InGaSbAs (P3m1), neutral As-on-Ga antisite, 36-atom cell, from the pure elements; MACE-MPA-0 (machine-learned potential); formation energy E_f 1.22 eV
TaHf5CN5 (#156), W_Ta defect, 1 out of 4; DFT (PBE) (remark: doubtful: the cells may differ in a second way, such as a distortion that only some of them made, so their differences needn't come from the stated change); density of states N(E) averaged over approximately EF ± 0.4 eV 0.240 states/eV per atom
rhombohedral perovskite BaTiO3; DFT-LDA; volume 12.4 Å³ per atom [lab value: volume 12.84 Å³/atom (diffraction)]
Ca2N, (11-20) film, ~9 Å thick, outermost Ca replaced by Mg; DFT (PBE); mean NN distance 2.161 Å; out-of-plane distance between the outermost atoms 6.521 Å; distance from a substituted site to the nearest host atom in the film 2.009 Å
Ta2TiC3(10-10) (#164), d_slab = 8.2 Å; DFT (PBE); WF 4.34 eV
HfTaZr2Fe8 (#156); DFT (PBEsol); density of states N(E) averaged over approximately EF ± 0.4 eV 1.118 states/eV per atom; spin polarization P close to the Fermi level -10.40 %; largest local magnetic moment (spin contribution) 1.546 Bohr magnetons; ΔE_mix vs. P-6m2 HfZrFe4 and P-6m2 TaZrFe4 3.339 meV atom⁻¹
Pb3Zr2TiO9 (#8); DFT (PBE); lattice parameter a 10.26 Å; unit-cell parameter b 5.826 Å; c 7.172 Å; density 7.715 g/cm^3; mean NN distance 2.081 Å; angle β between the conventional lattice vectors a and c 90.77 °
TaSnSe4 (P-3m1), neutral Sn vacancy, 24-atom cell, from the pure elements; PBE+D3(BJ); formation energy E_f 3.59 eV
CoAl6(010) (#71), d_slab = 5.6 Å; r2SCAN meta-GGA (remark: doubtful: it includes the strain energy of another functional's geometry); E_surf 1.37 J/m^2
trigonal Te(0001) (#154), d_slab = 4.0 Å; HSE06 hybrid DFT (remark: doubtful: the k-mesh, or the interpolation on it, may be too coarse); WF 4.00 eV [lab value: Te (hexagonal, P3121): work function 4.95 eV]
MnCoSn (P63/mmc); SevenNet-0 (machine-learned potential); volume 14.7 Å³ per atom
zincblende AlAs(110) (#216), d_slab = 16.2 Å; PBE+D4 (remark: doubtful: it includes the strain energy of another functional's geometry); E_surf 0.94 J/m^2
HfNbCN (R3m); PET-OMat-S (machine-learned potential); volume 11.7 Å³ per atom
Fe4Co (#87); MACE-MPA-0 (machine-learned potential); volume 11.8 Å³ per atom
CoNi4 (C2/m); EAM (force field); bulk modulus B0 179 GPa
2H-MoS2, Fe_Mo defect, 1 out of 8; rVV10; lattice parameter a 3.215 Å; c 12.35 Å; mean dopant-site bond length (CN = 6) 2.365 Å; lattice volume change on a per-atom basis -0.565 %